Calculated properties

formula; space group; system; functional; remark; result; expt.
Ru8Cr; I4/mmm, no. 139; -; r2SCAN meta-GGA; -; density of states within about 0.4 eV of the Fermi level 1.111 states/eV per atom; -
In3ZnPt4Mg4; P-43m, no. 215; -; r2SCAN meta-GGA; -; bulk modulus 91 GPa; -
AlScGe; P4/nmm, no. 129; neutral interstitial Sc (Sc_{i}), simulation box of 24 atoms; TM; -; density of states within about 0.4 eV of the Fermi level 0.538 states/eV per atom; -
Mg2TiSiN4; Pmn21; O substituting for N (site 1 of 3), 1 in 16; r2SCAN meta-GGA; -; substitution energy -1.74 eV; -
Cu4GaTe5; Cm; -; DFT-LDA; -; density of states within about 0.4 eV of the Fermi level 0.529 states/eV per atom; -
Pt8W; I4/mmm, no. 139; -; WC; -; density of states within about 0.4 eV of the Fermi level 0.838 states/eV per atom; -
Nb2VW; Fm-3m; (110) surface, 6.7 Å film; r2SCAN meta-GGA; -; work function 4.74 eV; -
HfYBa2O6; Fm-3m, no. 225; vanadium substituting for Hf, 1/4 substitution; DFT (PBEsol); -; substitution energy 1.09 eV; -
U2N2Te; I4/mmm, no. 139; -; BLYP; -; "density of states within about 0.2 eV of the Fermi level 1.250 states/eV per atom; spin polarisation near the Fermi level 98.69 %; largest spin moment on one atom 1.925 μB"; -
ZrY2O5; C2/c, no. 15; -; GW (G0W0 from r²SCAN); -; "theoretical widest gap near the Fermi level 6.215 eV; theoretical gap between filled and empty levels 6.215 eV"; -
ordered Mg0.5Zn0.5Se; Cm, no. 8; biaxially strained by +0.8% in the (10-10) plane ({211} in cubic notation); SOGGA; -; "theoretical widest gap near the Fermi level 1.501 eV; theoretical gap between filled and empty levels 1.501 eV"; -
Au3MnTi4; P4/mmm, no. 123; -; DFT (PBEsol); -; formation energy -0.41 eV per atom; -
SiGe; Fmmm; (010) surface, 14.3 Å film, hydrogen-capped; r2SCAN meta-GGA; -; electron affinity 3.77 eV; -
NaAgF2; C2/m; -; DFT (PBEsol); -; bulk modulus 39 GPa; -
ZnRuTi2; P4/mmm, no. 123; -; DFT-LDA; -; density of states within about 0.4 eV of the Fermi level 0.606 states/eV per atom; -
Sn3NiPd2La3; P-62m, no. 189; (10-10) surface plane, 13.1 Å thick layer; r2SCAN meta-GGA; -; density of states within about 0.2 eV of the Fermi level 0.479 states/eV per atom; -
CaBaGeS4; P21/m, no. 11; N substituting for S (N_{S}) (site 1 of 3), 1/16 substitution; TASK; -; theoretical gap between filled and empty levels 1.586 eV; -
ordered WSe0.5Te1.5; Cm, no. 8; isolated sheet, 1L; r²SCAN+rVV10; doubtful; ionization energy 4.81 eV; -
SrZnBiH; P3m1; (11-20) surface, 13.5 Å film; DFT-LDA; -; electron affinity 3.35 eV; -
Co2CdF6; P-31m, no. 162; -; MACE-MPA-0 (machine-learned potential); -; "elastic constant C44 37.07 GPa; Poisson's ratio (Hill average) 0.336; longitudinal speed of sound in a polycrystal 4.891 km/s; transverse speed of sound in a polycrystal 2.433 km/s; elastic Debye temperature 341.1 K"; -
Mo2ZrSe4Te2; Cm, no. 8; isolated sheet, 1L; r²SCAN+D3(BJ); doubtful: the gap is so narrow that the bands may be crossed or inverted; theoretical smallest direct gap 0.344 eV; -
Ag2MgTeSe4; Imma, no. 74; (110) surface plane, 13.9 Å thick layer; DFT (PBEsol); -; "mean distance to the nearest neighbour 2.689 Å; distance between the film's outermost nuclei 11.49 Å; shortest distance between two atoms 2.607 Å"; -
ordered Cd0.5Zn0.5O; Pna21, no. 33; -; r²SCAN+rVV10; -; theoretical smallest direct gap 0.429 eV; -
ordered Mg0.75Cd0.25Te; P-4m2, no. 115; Se substituting for Te (Se_{Te}) (next to 2 Cd and 2 Mg), 1/16 substitution; DFT (PBEsol); -; "theoretical widest gap near the Fermi level 1.756 eV; theoretical gap between filled and empty levels 1.756 eV"; Mg0.75Cd0.25Te (alloy, F-43m): band gap 2.8 eV (film)